Compound & Symmetry & System & Method & Remark & Result & observed \\
\hline
Al2BN2Sb & P3m1, #156 & - & DFT-PBEsol & - & atomic volume 13.1 Å³/atom & - \\
Fe6SnSi & P4/mmm, #123 & +2.4% axial strain in the [110] direction & DFT (r2SCAN) & - & magnetization M 1.72 Bohr magnetons per atom & - \\
tetragonal Pt2Si & - & +2% axial strain in the [110] direction & rMS-RPBEl & - & atomic volume 15.4 Å³/atom & unstrained Pt2Si (I4/mmm): volume = 15.49 Å³/atom (diffraction) \\
HfCoPdIn & P-43m & - & DFT (LDA) & doubtful: it includes the strain energy of another functional's geometry & E_form -0.53 eV atom⁻¹ & - \\
WBi2 & I4/mcm, #140 & - & DFT (r2SCAN) & - & density of states N(E) averaged over approximately E_F ± 0.2 eV 0.646 states/eV per atom & - \\
HfTa2NbC3 & R3m, #160 & - & DFT (r2SCAN) & - & E_form -0.73 eV atom⁻¹ & - \\
NiB2SiO6 & R-3, #148 & - & hybrid DFT (HSE06) & - & calculated E_g 5.76 eV & - \\
2H-TaS2 & - & - & vdW-DF3-opt2 & - & atomic volume 18.9 Å³/atom & volume = 19.18 Å³/atom (diffraction) \\
Co4Cu5Ni & P2/m, #10 & +0.8% axial strain in the [100] direction & DFT (r2SCAN) & - & a-axis length 4.522 Å; unit-cell parameter b 2.437 Å; cell parameter along the c axis 10.43 Å; density 9.034 g/cm^3; average nearest-neighbor distance ⟨d_NN⟩ 2.431 Å; shortest bond length from Cu to its first coordination sphere 2.435 Å & - \\
Y2Zn17 & R-3m & +2.4% biaxial strain in the (0001) plane & BEEF-vdW & - & R(589 nm) 72.19 %; refractive index at 589 nm 3.180; refractive index at 193 nm 0.275; k (193 nm) 1.929 & - \\
V3B4 & Immm, #71 & at a pressure of 4 GPa & DFT-PBEsol & - & atomic volume 8.2 Å³/atom & V3B4 (Immm) at ambient pressure: volume = 8.62 Å³/atom (295 K, diffraction) \\
scheelite SrWO4 & - & - & rMGGAC & - & m_e* 3.32 m₀ & - \\
Mn3Cu2Mg3 & Immm & - & DFT (r2SCAN) & - & magnetization M 1.51 Bohr magnetons per atom & - \\
ZrPo & P63/mmc, #194 & +0.5% axial strain in the [1-100] direction & DFT (LDA) & doubtful & average Fermi velocity 3.196 10⁵ m/s & - \\
MgIrRuCoC & Pmmm, #47 & - & DFT (r2SCAN) & - & calculated E_g 0.00 eV & - \\
PbSnZn2Se4 & R3m & - & DFT (LDA) & - & E_form -0.43 eV atom⁻¹ & - \\
Nb8Re & I4/mmm, #139 & - & hybrid DFT (HSE06) & - & density of states N(E) averaged over approximately E_F ± 0.2 eV 0.958 states/eV per atom & - \\
FrLi3S2 & P-3m1, #164 & - & hybrid DFT (HSE06) & - & atomic volume 34.0 Å³/atom & - \\
Ti2Si2WC5 & P3m1, #156 & - & PET-OMat-S (machine-learned potential) & - & Hill shear modulus 65.17 GPa; E_Hill 174.4 GPa; elastic stiffness constant C11 290.0 GPa; elastic stiffness constant C12 113.3 GPa; elastic stiffness constant C13 117.8 GPa; elastic stiffness constant C33 341.2 GPa & - \\
Li2MoF6 & P312, #149 & - & MACE-MPA-0 (machine-learned potential) & - & bulk modulus K 30 GPa & - \\
C23H11F5Se2S2 & P-1, #2 & - & HSE06+D3(BJ) & - & lowest optical phonon frequency at Γ (imaginary shown as negative) 32.26 cm^-1 & - \\
Cu3AuS2 & R32, #155 & +4.5% axial strain in the [0001] direction & DFT (r2SCAN) & - & directional harmonic mean hole mass ⟨1/m_h*⟩⁻¹ 1.859 m₀; E(ε) − E(0) 4.358 meV/atom; uniaxial stress σ (positive in tension) 1.478 GPa & - \\
Hf2AgAs4 & P-4m2, #115 & - & MVS & - & density of states N(E) averaged over approximately E_F ± 0.2 eV 0.127 states/eV per atom & - \\
ZnIn4P4Te & R3m & - & MGGAC & - & calculated smallest direct gap 1.523 eV & - \\
MnAu4Mg3 & I4/mmm, #139 & - & BEEF-vdW & - & magnetization M 0.52 Bohr magnetons per atom & - \\
α-SeO2 & - & - & HSE06+D3(BJ) & - & calculated E_g 5.02 eV & - \\
Ca3ScAu4 & P4/mmm, #123 & - & DFT (r2SCAN) & - & calculated E_g 0.00 eV & - \\
Rh5Pt4 & I4/mmm & - & SevenNet-l3i5 (machine-learned potential) & - & atomic volume 14.9 Å³/atom & - \\
Nb2Si3C5 & I-4m2, #119 & under biaxial strain of -3.6% in the (001) plane & PBEsol+DMFT & - & max. long-lived d moment (PM state) 0.107 Bohr magnetons; largest instantaneous d-shell moment m_inst 1.625 Bohr magnetons; mass enhancement factor 1.063 & - \\
CoPt5 & P4/mmm, #123 & - & EAM (force field) & without LO-TO splitting & highest Γ-point phonon frequency 233 cm^-1 & - \\
Sr3Ti2O7 & I4/mmm, #139 & lattice fixed to that of Sr3Ge2O7 & DFT (r2SCAN) & - & calculated smallest direct gap 2.706 eV & - \\
GeNiSi & Pnma, #62 & lattice fixed to that of GeRuSi & DFT-PBEsol & - & calculated E_g 0.00 eV & - \\